Simulation summary

* rhombohedral CuSbC2O6 (space group R-3, No. 148), under 3 GPa pressure: PET-MAD-S 1.6 (machine-learned potential) atomic volume 10.9 Å3/atom
* tetragonal CuSnO2 (space group P4mm, No. 99), (001) in-plane biaxial strain of +1%: LAK calculated VBM–CBM gap 0.00 eV
* rhombohedral Li3Ga2 (space group R-3m, No. 166): PBE density of states N(E) averaged over approximately E_F ± 0.2 eV 0.191 states/eV per atom
* tetragonal Nb2Zr2N3 (space group I4/mmm, No. 139): PBE a-axis length 4.535 Å, cell length c 8.771 Å, mass density 7.553 g/cm3, average nearest-neighbor distance 2.184 Å, shortest Zr–neighbor distance in the first coordination shell 2.173 Å, longest Zr–neighbour distance in the first coordination sphere 2.268 Å
* PbPtSe4, nanosheet: PBE average nearest-neighbor distance 2.589 Å, vertical distance between the top and bottom atoms 3.096 Å, a-axis length 3.861 Å, b 6.760 Å, average distance from the Pb site to its 6 nearest neighbors 2.831 Å
* monoclinic Ta6Mo (space group C2/m, No. 12), [010] axis strained by +3%, remaining dimensions unchanged: PBEsol density of states N(E) averaged over approximately E_F ± 0.2 eV 1.137 states/eV per atom, E_strained − E_unstrained 14.27 meV atom⁻¹, σ (uniaxial, tension positive) 8.551 GPa
* h-BN (space group P63/mmc, No. 194), [11-20] axis strained by -2.4%, remaining dimensions unchanged: rev-vdW-DF2 (remark: without LO-TO splitting) highest optical phonon frequency at Γ 1424 cm^-1; vs experimental value: unstrained BN (hexagonal, AA' stacking, P63/mmc): highest zone-centre phonon 1367 cm⁻¹ (infrared spectroscopy)
* trigonal Al3As2Sb (space group P3m1, No. 156), at the lattice parameters of Ga3As2Sb: SevenNet-l3i5 (machine-learned potential) frequency of the lowest Γ-point optical mode (negative values denote imaginary frequencies) 56.25 cm^-1
* β-GaSe: LDA elastic constant C33 50.76 GPa, elastic constant C44 12.41 GPa, polycrystalline Poisson's ratio ν (Hill average) 0.261
* hexagonal TiCo6Si6 (space group P6/mmm, No. 191): SevenNet-l3i5 (machine-learned potential) frequency of the lowest Γ-point optical mode (negative values denote imaginary frequencies) 24.11 cm^-1
* monoclinic HfSn3O8 (space group C2/m, No. 12), at the lattice parameters of HfTi3O8: PBE orientationally averaged effective hole mass (harmonic average) 2.123 m_0
* trigonal Hf3TiS8 (space group P-3m1, No. 164): rev-vdW-DF2 (remark: doubtful: it includes the strain energy of another functional's geometry) E_f -1.72 eV per atom
* FeClI, sheet: HSE06 largest local spin magnetic moment μ_spin 3.582 μB
* rhombohedral Cs2SnBr3I3 (space group R3m, No. 160), (11-20) in-plane biaxial strain of +2%: PBEsol atomic volume 40.8 Å3/atom
* trigonal Mo2S2SeTe (space group P3m1, No. 156): PBE+D3(BJ) atomic volume 19.3 Å3/atom
* rhombohedral Ag2I3 (space group R-3c, No. 167), under 2 GPa pressure: PET-MAD-S 1.6 (machine-learned potential) atomic volume 30.4 Å3/atom
* tetragonal CoNiCu (space group I4mm, No. 107), (100) in-plane biaxial strain of +1%: PBEsol magnetic moment 0.73 μB/atom
* monoclinic Zn3Sb2O8 (space group P21/c, No. 14): PBE0@PBE calculated direct band gap 3.683 eV
* Nb3Mo3Al2 (space group R32), -1% biaxial strain in the (0001) plane: PBEsol calculated VBM–CBM gap 0.00 eV
* tetragonal Na2CoMnO4 (space group I-4m2, No. 119): PBEsol largest local spin magnetic moment μ_spin 3.244 μB
* tetragonal Mg3ZnO4 (space group P4/mmm, No. 123), uniaxially strained by -4.5% along [001]: LDA calculated VBM–CBM gap 3.16 eV
* cubic PbTaSbO6 (space group F-43m, No. 216): SevenNet-0+D3(BJ) (machine-learned potential) (remark: without LO-TO splitting) highest optical phonon frequency at Γ 882 cm^-1
* tetragonal NaVO2S (space group P4/mmm, No. 123): PET-OMat-S (machine-learned potential) shear modulus (VRH average) 74.71 GPa, Young's modulus (Voigt–Reuss–Hill average) 184.7 GPa, elastic constant C11 318.9 GPa, elastic constant C12 85.43 GPa, elastic constant C13 32.62 GPa, elastic constant C33 173.7 GPa
* monoclinic SnPb3Se3Te (space group Pm, No. 6): PET-OMAD-S (machine-learned potential) (remark: doubtful: it includes the strain energy of another functional's geometry) E_f -0.44 eV per atom
* monoclinic IrNi3Si4 (space group Pm, No. 6), (010) in-plane biaxial strain of -1.5%: GFN1-xTB (tight binding) (remark: doubtful: it relaxed to a cell whose proportions differ from the given one's by over 8%) atomic volume 14.1 Å3/atom
* orthorhombic NiGe: PBEsol atomic volume 13.1 Å3/atom; vs experimental value: volume 13.40 Å³/atom (diffraction)
* CoFe (space group Cmmm), +0.75% uniaxial strain along [001]: MEAM (force field) atomic volume 11.4 Å3/atom; vs experimental value: unstrained CoFe (Pm-3m): volume 11.66 Å³/atom (diffraction)
* ScBa2Cu3O7 (space group Pmmm): r²SCAN atomic volume 12.8 Å3/atom
* HfZrMo4 (space group F-43m): PBE atomic volume 18.3 Å3/atom
* ZnO (space group F-43m), +1% biaxial strain in the (111) plane: PET-MAD-S 1.6 (machine-learned potential) atomic volume 11.9 Å3/atom; vs experimental value: unstrained ZnO (P63mc): volume 11.90 Å³/atom (298 K, diffraction)
* rhombohedral ZnSiN2 (space group R3m, No. 160), (0001) in-plane biaxial strain of -0.8%: PBE (remark: without LO-TO splitting) highest optical phonon frequency at Γ 995 cm^-1
* trigonal LiBS2 (space group P3m1, No. 156): r²SCAN orientationally averaged effective hole mass (harmonic average) 0.902 m_0